Simulation summary

compound & space group & functional & remark & result & measured \\
\hline
orthorhombic TmAu₃ & Pmmn, orthorhombic & rev-vdW-DF2 & - & volume 19.2 Å³ per atom & volume = 18.83 Å³/atom (diffraction) \\
cubic La2O3 & Ia-3 & vdW-DF3-opt2 & - & volume 18.2 Å³ per atom & volume = 18.62 Å³/atom (diffraction) \\
cubic chromium mononitride & - & PBE+U & - & elastic constant C33 533 GPa; elastic constant C44 150 GPa; elastic constant C66 150 GPa & - \\
1T-chromium ditelluride & - & PBE+D3 & D3 may have made this false & net moment 0.81 μB per atom & saturation moment per atom = 0.7 μB (magnetisation) \\
spinel cadmium dichromium tetraoxide & Fd-3m, cubic & HSEsol & - & theoretical band gap 3.81 eV & - \\
wurtzite ZnO & P63mc & PBEsol & - & energy of formation -1.47 eV per atom & formation enthalpy = -348 kJ/mol (hexagonal, 293 K) \\
α-tellurium(IV) oxide & - & B3LYP & - & lattice constant a 5.009 Å; lattice constant c 7.829 Å & a = 4.805, c = 7.609 Å (tetragonal, distorted rutile) \\
orthorhombic CsErZnSe₃ & Cmcm, orthorhombic & HSE06 & - & energy of formation -1.61 eV per atom & - \\
stage-1 rubidium graphite & - & RPBE & - & longitudinal speed of sound 8.38 km/s; transverse speed of sound 5.14 km/s; Debye temperature 261 K & Debye temperature = 361.9 K (calorimetric, low-temperature calorimetry) \\
paraelectric antimony sulfide iodide & - & vdW-DF3-opt2 & - & theoretical least direct gap 1.56 eV & smallest direct gap = 1.88 eV (paraelectric, along c, 298 K, E parallel to c, absorption edge) \\
cubic ZnSc₂S₄ & Fd-3m, cubic & HSE06 & - & energy of formation -1.81 eV per atom & - \\
D03 Fe₃Ga & Fm-3m, cubic & OFR2 & - & spin moment of Fe 2.42 μB & ordered moment = 2.18 μB (for Fe, 298 K, site D) \\
hexagonal trisodium antimonide & P6₃/mmc, hexagonal & optB88-vdW & - & theoretical band gap 0.50 eV & band gap = 1.1 eV (hexagonal, Na3As type, n-type) \\
TiBr4 & Pa-3 & BLYP & it relaxed far from the starting structure & energy of formation -1.39 eV per atom & formation enthalpy = -617.98 kJ/mol (298 K) \\
rhombohedral NaYbS₂ & R-3m, rhombohedral & PBE+D3 & - & volume 21.3 Å³ per atom & volume = 22.07 Å³/atom (diffraction) \\
tetragonal uranium diarsenide & P4/nmm, tetragonal & revPBE & - & spin moment of U 1.54 μB & ordered moment = 1.6 μB (for U, 4.2 K) \\